DFT results

- L10 NiFe: DFT (r2SCAN) cell length a 2.512 Å, cell length c 3.538 Å [measured: a = 2.533, c = 3.582 Å (diffraction)]
- monoclinic scandium indium sulfide (ScIn$_{3}$S$_{6}$) in P2$_{1}$/m: hybrid DFT (HSE06) cell length a 10.61 Å, b lattice parameter 3.797 Å, cell length c 11.11 Å, mass per unit volume 4.630 g/cm³, average nearest-neighbor distance 2.562 Å, β angle of the conventional unit cell 111.3 degrees